First-principles data

* Ti3Sn (Pm-3m): DFT (PBE) (remark: without LO-TO splitting) top zone-centre optical mode 237 1/cm
* CoAg2Cu (P2/m), +1.6% biaxial strain in the (010) plane, other dimensions held: DFT (PBEsol) theoretical bandgap energy 0.00 eV
* Be3CdS3Se (R3m): r2SCAN meta-GGA theoretical min. direct gap 1.458 eV
* RuNiCoAl2 (I4mm): MACE-MPA-0 (machine-learned potential) polycrystalline shear modulus in the Voigt-Reuss-Hill approximation 43.23 GPa, modulus of elasticity (Hill average) 119.2 GPa, elastic stiffness coefficient c11 173.6 GPa, elastic stiffness coefficient c12 172.3 GPa, elastic stiffness coefficient c13 135.7 GPa, elastic stiffness coefficient c33 247.9 GPa
* Cs2ZrF4Br2 (P4/mmm), uniaxially strained by +2% along [001], zero transverse strain: DFT (PBEsol) (remark: doubtful) Fermi-level density of states 0.387 states/eV per atom
* cubic gallium nitride, 2 GPa: GFN1-xTB (tight binding) volume 12.7 A^3/atom [experimental value: GaN (P63mc) at ambient pressure: volume = 11.52 Å³/atom (diffraction)]
* FeCo2MnNi4 (P-4m2): RPBE net spin moment 1.47 μ_B/atom
* Ca3AsCl3 (Pm-3m): r2SCAN meta-GGA polycrystalline shear modulus in the Voigt-Reuss-Hill approximation 28.30 GPa, modulus of elasticity (Hill average) 69.23 GPa, elastic stiffness coefficient c11 98.44 GPa, elastic stiffness coefficient c12 13.31 GPa, elastic stiffness coefficient c44 21.41 GPa
* GaAsP2, free-standing 2D crystal, uniaxial strain εxx = +1.5%, x ∥ shortest lattice vector: HSE06@PBE theoretical min. direct gap 1.173 eV
* Mg2MnAlO5 (Ima2): PBE+U largest on-site spin moment 3.870 Bohr magnetons
* o-hafnium oxide (Pca2_1), +4.5% [100]/[010] shear strain: PBE0@PBE theoretical bandgap energy 6.96 eV [experimental value: unstrained HfO2 (monoclinic, P21/c): band gap = 6.0 eV (approximate)]
* ordered PdSe1.5S0.5 (P2_1): r2SCAN meta-GGA (remark: doubtful: it includes the strain energy of another functional's geometry) ΔEf -0.31 eV/atom
* fluorite cadmium fluoride (Fm-3m), uniaxially strained by -4.5% along [110], zero transverse strain: WC electron effective mass m* 0.38 m_0 [experimental value: unstrained CdF2 (Fm-3m): electron mass = 0.4 m_e]
* TaV2MoSe6 (R3): revTPSS (remark: doubtful: the average over energy may be far from the value at the Fermi level itself, and can even change the other way) spin polarization around the Fermi energy 13.73 %
* TaW3Ag (Cm), ε_[001] = +1%, uniaxial: r2SCAN meta-GGA volume 16.6 A^3/atom
* Pt5Se4 (P21/c), -4.5% biaxial strain in the (001) plane, other dimensions held: r2SCAN meta-GGA ⟨dNN⟩ 2.383 Å, min. Pt–1NN distance 2.375 Å, first-shell Pt bond distance (max.) 2.640 Å